First-principles data

In experiments on unstrained CuCl (F-43m), the volume is 19.90 Å³/atom (diffraction). Within MACE-MPA-0 (machine-learned potential), γ-CuCl (uniaxially strained by -1% along [001]) is found to have a mean atomic volume of 20.0 Å³ per atom.
Within MACE-MPA-0 (machine-learned potential), CoNi6Cu (space group #123) (remark: without LO-TO splitting) is found to have a highest Γ-point phonon frequency of 267 cm^-1.
Within GGA-PBE, FeCoAgPb (space group F-43m) is found to have a ΔE_f of 0.52 eV/atom.
Ba2HfRuO6 (space group P4/mmm) was studied in GGA-PBEsol (remark: not the ground state; doubtful), where its mean atomic volume equals 13.6 Å³ per atom.
NaBaHfBiO6 (space group #216) was studied in r²SCAN (remark: doubtful: it includes the strain energy of another functional's geometry), where its ΔE_f equals -2.48 eV/atom.
ordered Zn0.25Cd0.75O (space group #215) (under biaxial strain of -0.5% in the (111) plane) was studied in GGA-PBE, where its cell length a equals 5.001 Å, its theoretical density equals 6.196 g/cc, its ⟨d_NN⟩ equals 2.089 Å, its minimum first-shell coordination distance d_min of Zn equals 2.009 Å, its longest Zn bond length in the first coordination shell equals 2.010 Å and its ε_zz (z normal to the (111) plane) equals 0.449 %.
KCuAgI3 (space group Pmm2) was studied in GGA-PBEsol, where its calculated direct gap E_g,dir equals 1.523 eV.
GdLaPd4 (space group #216) was studied in PET-OMat-S (machine-learned potential), where its ΔE_f equals -0.80 eV/atom.
A 2D form of MoReS3Se (+0.75% uniaxial strain along the shortest lattice vector) was studied in PET-OMat-S (machine-learned potential), where its E_strained − E_unstrained equals 0.483 meV atom⁻¹ and its in-plane uniaxial stress (+ tensile, − compressive) equals 0.688 N/m.
GeSi2 (space group #156) (uniaxially strained by -2% along [0001]) was studied in GFN1-xTB (tight binding), where its calculated direct gap E_g,dir equals 0.933 eV.
Within GGA-PBEsol, Hf2Ta3NbN6 (space group P-6m2) is found to have an electronic density of states near the Fermi level (within about 0.4 eV) of 0.265 states/eV per atom.
Within GGA-PBE, GeSiO4 (space group P21) is found to have a calculated VBM–CBM gap of 4.45 eV.
Within PBE+D3(BJ), ordered W0.5Mo0.5S0.25Se1.75 (space group #156) is found to have a harmonic mean of the directional hole effective masses of 1.067 mₑ.
When CuInW2O8 (C2/c) is measured, the volume is 11.68 Å³/atom (diffraction). CuInW2O8 (space group #15) was studied in PET-OMat-S (machine-learned potential), where its mean atomic volume equals 12.2 Å³ per atom.
Within r²SCAN, PtPdSi2 (space group #31) (under biaxial strain of -1% in the (010) plane) is found to have an electronic density of states near the Fermi level (within about 0.2 eV) of 0.252 states/eV per atom, an E_strained − E_unstrained of 2.613 meV atom⁻¹ and a half-trace of the in-plane stress tensor (compression negative) of -2.810 GPa.
Within mBJ, MgTiO3 (space group #140) (remark: doubtful) is found to have a harmonic mean of the directional hole effective masses of 0.816 mₑ.